In<sub>4</sub>Te<sub>3</sub> (#58) by r²SCAN+rVV10 → formation energy -0.38 eV per atom [lab value: formation enthalpy = -235.5 kJ/mol (powder, 298.15 K, bomb calorimetry of the reaction with Te to InTe)]
MnNiAs<sub>2</sub> (#164) by DFT (PBE) → formation energy -0.25 eV per atom
NaCa2 (I4/mmm) by DFT (PBEsol) → formation energy 0.04 eV per atom
Mo<sub>2</sub>AlB (#194) by DFT (PBEsol) → formation energy -0.28 eV per atom
LuMgRhPt (F-43m) by DFT (PBEsol) → formation energy -0.86 eV per atom
ScAlSe3 (Cmc21) by rev-vdW-DF2 → formation energy -1.30 eV per atom
HfTe (P4/nmm) by r2SCAN meta-GGA → formation energy -0.78 eV per atom
SrO<sub>2</sub> (#62) by r²SCAN+rVV10 → formation energy -2.14 eV per atom [lab value: SrO2 (I4/mmm): formation enthalpy = -633.4 kJ/mol, or -2.188 eV/atom (298 K)]